Computed values

Compound, Space group, Method, Mean atomic volume [Å^3/atom], measured
YbMnF7, P21, r2SCAN+U, 12.9, -
CuBe2, Fd-3m, r²SCAN, 8.8, -
NaTlI₂, "R-3m, rhombohedral", r2SCAN+rVV10, 37.3, -
MgCu5In2, P4/mmm, r²SCAN, 14.7, -
MoRu, "C2/m, monoclinic", r²SCAN, 14.6, -
Mg₆Si₂N, "Fm-3m, cubic", r²SCAN, 16.8, -
CoTaNbO₆, "P4₂nm, tetragonal", r2SCAN+U, 11.5, -
Cs₂K₂RuO₄, "C2/m, monoclinic", r²SCAN, 21.5, -
Au₂Zn₂Bi, "I4/mmm, tetragonal", r²SCAN, 19.5, -
Cr9FeB6, I4/m, r²SCAN, 9.1, -
Rb3Pr2BiS6, C2/m, r2SCAN+rVV10, 29.1, -
ordered Y₃Mg₀.₅Zn₀.₅, "I4/mmm, tetragonal", r²SCAN, 29.3, -
NbCo₃, "P6₃/mmc, hexagonal", r²SCAN, 12.1, -
Fr₂NbBr₅Cl, "I4mm, tetragonal", r2SCAN+rVV10, 34.7, -
KCu(HSeO₃)₂Cl, "P2/c, monoclinic", r²SCAN, 14.6, -
DyZrSb, I4/mmm, r2SCAN+rVV10, 24.9, -
C₁₃H₁₆N₂O₂, "Cc, monoclinic", r2SCAN+rVV10, 8.6, -
TiV₅Mo₄, "P4/mmm, tetragonal", r²SCAN, 14.5, -
Zr₄Mo₂C₃P₃, "C2/c, monoclinic", r²SCAN, 14.5, -
Tl₂MgCrF₆, "I4/mmm, tetragonal", r2SCAN+U, 14.3, -
Li₆PdH₈, "Fm-3m, cubic", r²SCAN, 8.6, -
Rb₂PuO₂Cl₄, "C2/m, monoclinic", r2SCAN+U, 27.2, "volume = 26.12 Å³/atom (100 K, diffraction)"
PuRhGa, "P-62m, hexagonal", r²SCAN, 19.0, -
Y₂Ni₄GeP₃, "P-4m2, tetragonal", r²SCAN, 14.5, -
Mg₇PdIn₂, "C2/c, monoclinic", r²SCAN, 21.7, -
TaMoFe, "P4/nmm, tetragonal", r²SCAN, 15.0, -
V₂Te₃, "R-3c, rhombohedral", r²SCAN, 25.2, -
TiCu₂Au, "Fm-3m, cubic", r²SCAN, 13.9, -
EuRh₂Si₂, "I4/mmm, tetragonal", r²SCAN, 17.1, -
YNb6Sn6, P6/mmm, r²SCAN, 21.4, "volume = 20.92 Å³/atom (293 K, diffraction)"
(N₂H₅)₄(P₄O₁₂), "P-1, triclinic", r2SCAN+rVV10, 8.9, -
PrNdCl₃, "C2/m, monoclinic", r2SCAN+rVV10, 28.9, -